Calculated properties

1. (100)-oriented BaAuSi surface (space group P2_13, #198): DFT-r2SCAN E_vac − E_F 2.9 eV
2. Sc6TeO12 (space group R-3): DFT-HSE06 calculated E_g^dir 5.41 eV, calculated fundamental gap including spin–orbit effects 5.41 eV
3. MgHgS2 (space group P-4m2, #115): DFT-HSE06 ΔH_f -0.9 eV atom⁻¹
4. Mn3Si2Se6 (space group P-31c): r2SCAN+DMFT at 600 K with no U on the anions photon energy at which an insulator's DMFT absorption coefficient reaches 5 μm⁻¹ 2.6 eV, DMFT-calculated solar absorptivity of the insulator at a film thickness of 200 nm 18 %, α_DMFT(λ = 633 nm) 0.0 per μm, reflectance at a wavelength of 633 nm from dynamical mean-field theory 22 %, paramagnetic band gap in the DMFT optical calculation 2.1 eV
5. Ba2MnSe3 (space group Pnma, #62): r2SCAN+rVV10 volume 30 A^3/atom; vs experiment: volume 30.18 Å³/atom (diffraction)
6. Y2HfO5 (space group Pnma, #62): DFT-r2SCAN modulus of elasticity in shear 75 GPa, Young's modulus 195 GPa
7. GeSbS (space group C2/m, #12): rev-vdW-DF2 D_calc 4.62 g/cc, energy relative to the most stable decomposition products 113 meV atom⁻¹
8. BaZn2O3 (space group Immm, #71): HSEsol magnetization M 0.0 μ_B/atom
9. Cr2Mn3Ga (space group P4/mmm, #123): DFT-r2SCAN largest atomic magnetic moment 3.77 Bohr magnetons, μ_0M 0.66 T, abs((N_↑ − N_↓)/(N_↑ + N_↓)) at E_F 14 %
10. Cd2UO5 (space group C2/c, #15): DFT-r2SCAN magnetization M 0.0 μ_B/atom
11. (10-11)-oriented GaSiO3 surface (space group P-31m, #162): DFT-r2SCAN ionization potential 7.2 eV
12. Sc2N (space group Fd-3m, #227): r2SCAN+rVV10, from the optical spectrum intraband plasma energy ħω_p 3.04 eV
13. ZnInAlTe4 (space group I-4, #82): DFT-r2SCAN modulus of elasticity in shear 19 GPa, Young's modulus 47 GPa
14. CaFe2O4-type BaGd2O4: DFT-r2SCAN D_calc 7.57 g/cc, energy relative to the most stable decomposition products -32 meV atom⁻¹, E_coh 6.54 eV atom⁻¹
15. Na2Ba2In (space group I4/mmm, #139): DFT-r2SCAN ΔH_f -0.3 eV atom⁻¹
16. La2Pd6Sb (space group Fm-3m): DFT-r2SCAN magnetization M 0.0 μ_B/atom
17. MgZn4Se5 (space group I-4, #82): DFT-r2SCAN volume 23 A^3/atom
18. InAlN2 (space group Pna2_1, #33): DFT-HSE06 calculated E_g^dir 2.82 eV, D_calc 5.58 g/cc, energy relative to the most stable decomposition products 53 meV atom⁻¹; vs experiment: Al0.5In0.5N (alloy, wurtzite, P63mc): optical gap 2.56 eV (film, sputtered on sapphire, degenerate n-type 10^20-10^21 cm-3, Burstein-Moss shifted)
19. θ-alumina (space group C2/m, #12), temperature: 300: DFT-HSE06 κ_L along the highest-κ_L direction (BTE, HSE06, 300 K) 48.76 W/mK, isotopically pure mean κ_L at 300 K (HSE06, BTE) 36.97 W/mK, HSE06-BTE ratio of four-phonon to total scattering for heat-conducting modes at T = 300 K 3.4 %, phonon mean free path at 50% cumulative lattice thermal conductivity at 300 K (BTE, HSE06) 51.4 nm, κ_L along a at 300 K (HSE06, BTE) 27.51 W/mK, κ_L along b at 300 K (BTE, HSE06) 48.76 W/mK; vs experiment: Al2O3 (corundum, R-3c): thermal conductivity 0.3 W/(cm K) (in the basal plane, 298 K)
20. thortveitite (scandium disilicate) (space group C2/m, #12): a photodiode's simulation (drift-diffusion, with HSE06's gap and AMSET on r2SCAN's bands) (remark: for evenly absorbed light, since the calculation absorbs none) photodetector bandwidth 0.56 GHz, saturation photocurrent density 166.0 A/cm²
21. Mg5SeS4 (space group I4/mmm, #139), temperature: 300: Boltzmann equation in PET-MAD, on a structure that the potential relaxed and DFT didn't mean phonon thermal conductivity κ_ph at 300 K from the Peierls-Boltzmann equation with a learned interatomic potential 7.46 W/mK, largest eigenvalue of the κ_l tensor at 300 K (MLIP + BTE) 8.18 W/mK, lattice thermal conductivity along the least conductive direction at 300 K (BTE, machine-learned potential) 6.01 W/mK, highest-to-lowest directional ratio of lattice thermal conductivity κ_l at 300 K obtained by solving the BTE with a machine learning potential (MLP) 1.36, direction-averaged LTC in the isotopically pure limit at 300 K (MLP-based phonon BTE) 7.64 W/mK, mode-averaged relative phonon linewidth ⟨Γ/ω⟩ (MLFF + BTE, 300 K) 2.27 %
22. Ti8ON3 (space group C2/m, #12): DFT-r2SCAN modulus of elasticity in shear 83 GPa, Young's modulus 218 GPa
23. Zr2GaN (space group P6_3/mmc, #194): anisotropic Eliashberg theory in r2SCAN T_c (anisotropic Eliashberg, r2SCAN, any SOC correction included) 1.2 K
24. Sr3ZnO (space group Pm-3m, #221): DFT-r2SCAN D_calc 4.16 g/cc, energy relative to the most stable decomposition products 75 meV atom⁻¹, E_coh 3.14 eV atom⁻¹, electronic density of states at the Fermi level N(E_F) 0.74 per eV per atom